Computed values

[DFT (PBEsol)] tetragonal CsKRb2Mg4P4 (I4mm), +2% biaxial strain in the (100) plane, other dimensions held: calculated energy gap = 1.40 eV
[DFT (PBEsol)] monoclinic Ba2Cu3AgO4 (C2/m), at 4.5 GPa: calculated energy gap = 1.51 eV
[HSE06 hybrid DFT] tetragonal HfIn2Ga (I-4m2): calculated energy gap = 0.00 eV
[HSEsol+SOC] tetragonal W2Al (I4/mmm), on the lattice of V2Al: calculated energy gap = 0.00 eV
[DD-PBE0] Al2AsSb (P-4m2), -1% uniaxial strain along [110]: calculated energy gap = 1.11 eV
[r2SCAN-L] MgZn2S3 (Cmc21): calculated energy gap = 2.96 eV
[r2SCAN meta-GGA] trigonal GaAl5N5P (P3m1), +1% biaxial strain in the (0001) plane: calculated energy gap = 0.00 eV
[HSEsol] Mn2AlB2 MAB phase, +3% biaxial strain in the (001) plane, other dimensions held (remark: doubtful: the cell isn't fully relaxed): calculated energy gap = 0.00 eV; vs measured: unstrained Mn2AlB2 (Cmmm): band gap = 0 eV (metallic, no gap)
[HSE06+D3(BJ)] monoclinic Hf2TaVS4Se4 (C2/m) (remark: doubtful): calculated energy gap = 0.33 eV
[optPBE-vdW] hexagonal LaGaAl (P63/mmc): calculated energy gap = 0.00 eV
[GW (G0W0@HSE06)] orthorhombic Zn3HgSe4 (Amm2): calculated energy gap = 1.89 eV
[BEEF-vdW] B27 TiSi, -1% biaxial strain in the (001) plane: calculated energy gap = 0.00 eV; vs measured: unstrained TiSi (Pnma): band gap = 0 eV (metallic, no gap)
[DFT-LDA] monoclinic TaOI2 (C2/m): calculated energy gap = 0.76 eV
[DFT (PBEsol)] monoclinic SrTaP2O8 (C2/m), -2% biaxial strain in the (001) plane: calculated energy gap = 0.00 eV
[rVV10] trigonal PtVTe3S (P3m1): calculated energy gap = 0.00 eV
[DD-r2SCANH] cubic Sr2RuH6 (Fm-3m), +3% biaxial strain in the (001) plane, other dimensions held: calculated energy gap = 4.62 eV